Ba2MgCu3Sb2P2 [Pmm2, No. 25], 1 + 1 superlattice; r2SCAN; density of electronic states g(E) within roughly 0.4 eV on either side of the Fermi level: 0.185 states/eV per atom
MnFe2Si [Fm-3m]; PBEsol; magnetic moment: 0.75 μB per atom; vs lab value: saturation moment per atom = 0.4625 μB (2 K, spontaneous magnetization)
ZrNiCuAl [P-3m1, No. 164]; r2SCAN; density of electronic states g(E) within roughly 0.4 eV on either side of the Fermi level: 0.487 states/eV per atom
Ti6TeS [C2/m], 2 + 2 superlattice; PET-OMAD-S (machine-learned potential); ΔH_f: -0.65 eV per atom
BaAu3Ga [I4mm, No. 107]; MACE-MPA-0 (machine-learned potential); ΔH_f: -0.57 eV per atom
ZrTiCl4Br4 [P-1, No. 2], 2 + 2 superlattice; r2SCAN+D3(BJ) (remark: doubtful); directional harmonic mean hole mass ⟨1/m_h*⟩⁻¹: 1.459 m_0
La2Y2PTeSe2 [Pm, No. 6], 1 + 1 superlattice; MACE-MPA-0 (machine-learned potential); ΔH_f: -1.75 eV per atom
SrAsH [R3m, No. 160]; PBEsol+D3(BJ); V/N: 20.4 Å³ per atom
HfTiSeTe3 [Pm, No. 6]; LDA; density of electronic states g(E) within roughly 0.4 eV on either side of the Fermi level: 0.433 states/eV per atom
TaMoCoRh [Pmmm, No. 47]; PBEsol; calculated energy band gap: 0.00 eV
Rb2CuAuC4 [P4/mmm], 3 + 3 superlattice; N12-SX; energy at which optical absorption first reaches 10 per micrometre: 3.051 eV; optical reflectivity at a wavelength of 589 nm: 11.87 %; real refractive index (589 nm): 2.051; imaginary part of the refractive index at 589 nm: 0.000; real refractive index (193 nm): 1.317; imaginary part of the refractive index at 193 nm: 0.584
Cr3Co [Pm-3n, No. 223]; PBEsol; calculated energy band gap: 0.00 eV
K2Na2PoTe [P4mm], 1 + 1 superlattice; PBEsol+D3; average electron effective mass: 0.18 m_0
BGe2As [I-42d, No. 122]; PET-MAD-S 1.6 (machine-learned potential); ΔH_f: 0.06 eV per atom
MnCoPtGa [F-43m, No. 216]; mBEEF (remark: doubtful: it includes the strain energy of another functional's geometry); ΔH_f: -0.64 eV per atom
RuCoCuAl [P4mm]; PBEsol; calculated energy band gap: 0.00 eV
AgIn2 [P63/mmc, No. 194]; PET-OMAD-S (machine-learned potential); ΔH_f: 0.02 eV per atom
VWB4 [Pmmm], 1 + 1 superlattice; rSCAN (remark: doubtful: it includes the strain energy of another functional's geometry); ΔH_f: -0.43 eV per atom
LiCoIrSi [P3m1], 3 + 3 superlattice; r2SCAN+rVV10; V/N: 11.0 Å³ per atom
MgTe [Fm-3m, No. 225]; TPSS; energy at which optical absorption first reaches 10 per micrometre: 2.637 eV; optical reflectivity at a wavelength of 589 nm: 30.17 %; real refractive index (589 nm): 3.438; imaginary part of the refractive index at 589 nm: 0.000; real refractive index (193 nm): 1.343; imaginary part of the refractive index at 193 nm: 2.696
BaAgSb [P63/mmc, No. 194]; PBEsol; ΔH_f: -0.80 eV per atom
Sc2Se3, atomically thin sheet, two layers, parallel, Se over Se; r2SCAN; ionization potential (IP): 6.66 eV
Pd2AuSn [Fm-3m, No. 225]; LDA (remark: doubtful: it includes the strain energy of another functional's geometry); ΔH_f: -0.38 eV per atom
Mn4BC [P4/mcc, No. 124], 1 + 1 superlattice; PET-OMat-S (machine-learned potential); shear modulus (VRH average): 101.2 GPa; polycrystalline Young's modulus (Hill): 267.3 GPa; VRH Poisson's ratio: 0.320; longitudinal acoustic velocity (polycrystalline average): 7.044 km/s; v_t (polycrystal): 3.623 km/s; elastic Debye temperature θ_D: 587.2 K